Computed values

Crystal	Space group	Case	Method	Remark	Result	expt.
Ni	Fm-3m	neutral Ni interstitial, 27-atom cell, from the pure elements	GGA-PBE	-	defect formation enthalpy ΔH_f 5.58 eV	-
CdZn2SSe2	Cm	(010) surface, 8.1 Å film	HSE06@PBE	-	conduction band minimum below the vacuum level 3.82 eV	-
MnCoPd2	#47	(1 1 0)-oriented surface, 8.9 Å film	PET-OMat-S (machine-learned potential)	-	surface formation energy 1.43 J/m^2	-
In2Al2As3P	#42	Hg on the In site, 25% Hg	DFT-LDA	-	calculated largest gap near E_F 0.599 eV; calculated HOMO-LUMO gap 0.000 eV	-
MgSn2GeO4	#6	atomically thin sheet, 2 layers	DFT-LDA	-	hole effective mass (harmonic mean over directions) 1.492 m0	-
ScInN2	#123	C on the N site (next to 2 In and 4 Sc), 1 in 16	GGA-PBEsol	doubtful	net μ_spin per cell 0.095 μB; highest spin magnetic moment among all atomic sites 0.013 μB	-
SnSi6C	#1	Al on the Sn site, 1 in 4	GGA-PBEsol	-	energy of substitution -0.36 eV	-
Ge2SSe	#11	atomically thin sheet, 1 layer	rev-vdW-DF2	-	VBM depth below vacuum 4.80 eV	Ge2SSe (alloy, Pnma): ionisation energy 5.6 eV (XPS)
NbCrAlC	#187	(11-20)-oriented surface, 7.4 Å film	GGA-PBEsol	doubtful	calculated bandgap energy 0.00 eV	-
Ti2ZrS3Se3	#156	-	r²SCAN	-	density of electronic states g(E) within roughly 0.4 eV on either side of the Fermi level 0.198 states/eV per atom	-
4H-stannic sulfide	-	Cl on the S site (site 2 of 2), 1 in 16	DFT-LDA	doubtful: it includes the strain energy of another functional's geometry	energy of substitution -0.43 eV	-
distrontium nitride (Sr2N)	#166	(11-20)-oriented surface, 5.7 Å film	r2SCAN+D3(BJ)	-	density of electronic states g(E) within roughly 0.2 eV on either side of the Fermi level 0.582 states/eV per atom	-
PdPtTe2	R3m	-	PET-MAD-S 1.6 (machine-learned potential)	-	softest optical mode frequency at q = 0 (negative if unstable) 79.09 cm^-1	-
L21 MnRh2Ti	-	neutral antisite Mn on the Rh sublattice, 32-atom cell, from the pure elements	r²SCAN	doubtful: it includes the strain energy of another functional's geometry	defect formation enthalpy ΔH_f 1.77 eV	-
fluorite-type Al2Cu	-	Co on the Cu site, 12.5% Co	GGA-PBEsol	-	density of electronic states g(E) within roughly 0.4 eV on either side of the Fermi level 0.351 states/eV per atom	-
HfZrTi3MoN6	#8	-	GGA-PBE	doubtful: it includes the strain energy of another functional's geometry	E_f -1.66 eV per atom	-
C54-titanium disilicide	-	(0 0 1)-oriented surface, 10.7 Å film	DFT-LDA	-	density of electronic states g(E) within roughly 0.2 eV on either side of the Fermi level 0.588 states/eV per atom	-
CuAu-ordered AlGaN2	#115	-	GGA-PBEsol	-	bulk modulus B 195 GPa	-
Zr4CN3	#12	(0 1 0)-oriented surface, 4.9 Å film	r²SCAN	-	calculated bandgap energy 0.00 eV	-
ScNbS2Se2	#12	atomically thin sheet, 1 layer	vdW-DF-C09	-	density of electronic states g(E) within roughly 0.2 eV on either side of the Fermi level 0.171 states/eV per atom	-
SiSn	I-4m2	Ga substituting for Sn (next to 2 Si and 2 Sn), 6.67% Ga	GGA-PBEsol	-	density of electronic states g(E) within roughly 0.4 eV on either side of the Fermi level 0.172 states/eV per atom	-
Be3ZnO4	#38	(0 1 0)-oriented surface, 10.2 Å film	GGA-PBE	-	surface formation energy 3.24 J/m^2	-
InGaSb2	#31	(1 0 0)-oriented surface, 4.4 Å film	GGA-PBEsol	-	calculated lowest direct band-gap energy E_dir 1.293 eV	bulk Ga0.5In0.5Sb (alloy, F-43m): band gap 0.34 eV
Si3C2Ge	#119	-	GGA-PBEsol	-	atomic volume 13.2 Å³ per atom	-